rhombohedral Zn2CuLa (R3m) by DFT-PBEsol => elastic stiffness constant C13 52.98 GPa, elastic stiffness constant C33 85.14 GPa, elastic stiffness constant C44 17.73 GPa, Drude plasma energy ħω_p averaged over directions 4.514 eV, bare in-plane plasma frequency ω_p,ab 5.058 eV, Drude ħω_p (c-axis component) 3.154 eV
tetragonal LaGe2NbO8 (I-4) by hybrid DFT (HSE06) => average volume per atom 11.2 Å^3/atom
rhombohedral Na3TeO3F3 (R3), at p = 3 GPa by RS-DDH => computed energy band gap 7.05 eV
monoclinic Bi3AlIn2 (Cm), cell parameters taken from In2AlSb3 by DFT-PBEsol => average nearest-neighbour interatomic distance 2.882 angstrom, mean distance between the Bi site and its first-shell neighbors 3.137 angstrom
β-V2O5 (P21/m), +2.4% uniaxial strain along [100] by r2SCAN+D3(BJ) => mean strain normal to the load axis -0.447 %
tetragonal Al3As2Sb (I-4m2), (001) biaxial strain, ε = -1.5% by PBEsol on HSE06 bands with spin–orbit coupling => one-third of the trace of the electron mobility tensor at 300 K 506.7 cm² V⁻¹ s⁻¹, average electron mobility in the strained plane at 300 K 436.9 cm² V⁻¹ s⁻¹, μ_e,⊥(300 K) along the strain-plane normal 646.4 cm² V⁻¹ s⁻¹, Tr(μ_h)/3 at T = 300 K 717.0 cm² V⁻¹ s⁻¹, average hole drift mobility in the plane of strain at 300 K 863.4 cm² V⁻¹ s⁻¹, component of the hole mobility tensor normal to the strained plane at 300 K 424.2 cm² V⁻¹ s⁻¹
Hf2N2Se (P-3m1) by DFT-PBEsol => average volume per atom 14.7 Å^3/atom
trigonal AlBNP (P3m1), uniaxially strained by -3% along [1-100] by DFT-PBEsol => E(ε) − E(0) 11.39 meV/atom, uniaxial tensile stress (negative in compression) -10.54 GPa
Mo2S2SeTe (P3m1) by rVV10 => average volume per atom 21.0 Å^3/atom
L12 Pd3Ti, uniaxially strained by +1.5% along [111] by CHGNet 0.3.0 (machine-learned potential) => average volume per atom 15.3 Å^3/atom [observed: unstrained Pd3Ti (Pm-3m): volume = 13.94 Å³/atom (diffraction)]
monoclinic Si3O4 (P21/c) by vdW-DF3-opt1 => average volume per atom 9.8 Å^3/atom
tetragonal Sn4S2SeTe (I-4m2), at p = 1.5 GPa by DFT-PBEsol => average volume per atom 25.7 Å^3/atom
trigonal CdCuNaS2 (P3m1) by AM05 => formation energy from the elements -0.59 eV/atom
AlGa3P2Sb2 (C2), -2% biaxial strain in the (100) plane by DFT-PBEsol => average volume per atom 23.5 Å^3/atom
trigonal AlGa4ScP6 (P3m1) by DFT-PBEsol => lowest zone-center optical phonon frequency (negative if imaginary) 17.92 cm⁻¹, orientationally averaged electronic relative permittivity ε_r,∞ 10.34, zero-frequency electronic refractive index (directional average) 3.216, n_e − n_o 0.017
Mg4HgZnTe6 (P3m1) by DFT-PBEsol (remark: without LO-TO splitting) => maximum zone-center phonon frequency (no LO-TO splitting) 276 cm⁻¹